Simulation summary

When LiBeSb (P63mc) is measured, the volume is 16.78 Å³/atom (diffraction). When LiBeSb (P6<sub>3</sub>mc, No. 186) is calculated with r²SCAN, the volume is 17.0 Å³ per atom.